Calculated properties

At the rVV10 level, C2Ge2NbSi3 (P3m1, No. 156) shows a volume of 15.7 Å³ per atom. At the GGA-PBEsol level, HfO8TiV2 (Cmm2, No. 35) ((010)-plane biaxial strain: +1%) shows a volume of 10.7 Å³ per atom. At the GGA-PBE level, PrLaNi2Ge4 (Immm) shows a volume of 19.3 Å³ per atom. At the LDA level, AlTaO4 (P-4m2) shows a volume of 9.5 Å³ per atom. In the lab, AlTaO4 (C2/m) shows a volume of 11.73 Å³/atom (diffraction).